{"formula": "ordered In0.5Al0.5Sb", "sg": "P3m1", "xc": "PBEsol", "mean atomic volume [A^3/atom]": 32}
{"formula": "Cd3Se2Te", "sg": "P3m1", "xc": "SevenNet-0 (machine-learned potential)", "mean atomic volume [A^3/atom]": 32}
{"formula": "Hf3VCo4", "sg": "P4/mmm", "xc": "PBEsol", "mean atomic volume [A^3/atom]": 14}
{"formula": "GaSnBi2", "sg": "Fm-3m", "xc": "LAK", "mean atomic volume [A^3/atom]": 31}
{"formula": "VAu", "sg": "P4/mmm", "xc": "PBEsol", "remark": "not the ground state; doubtful", "mean atomic volume [A^3/atom]": 15}
{"formula": "tristrontium aluminate", "sg": "I4/mmm", "case": "+1.2% biaxial strain parallel to (100)", "xc": "r2SCAN", "mean atomic volume [A^3/atom]": 13}
{"formula": "La4Rh4AlIn", "sg": "C2/m", "xc": "r2SCAN", "mean atomic volume [A^3/atom]": 23}
{"formula": "bromoform (CHBr3)", "sg": "P63", "xc": "HSE06+D3", "mean atomic volume [A^3/atom]": 27}
{"formula": "C8H6O2", "sg": "P21/c", "xc": "r2SCAN+D4", "mean atomic volume [A^3/atom]": 10}
{"formula": "Ba2CoAuN", "sg": "P4/mmm", "case": "+1% biaxial strain in the (001) plane", "xc": "PBEsol", "mean atomic volume [A^3/atom]": 23}
{"formula": "Co3Cu7", "sg": "Cm", "xc": "SevenNet-l3i5 (machine-learned potential)", "mean atomic volume [A^3/atom]": 12}
{"formula": "C12H6Se6", "sg": "C2/c", "case": "at p = 6 GPa", "xc": "BEEF-vdW", "mean atomic volume [A^3/atom]": 12, "lab value": "C12H6Se6 (C2/c) at ambient pressure: volume = 16.01 Å³/atom (295 K, diffraction)"}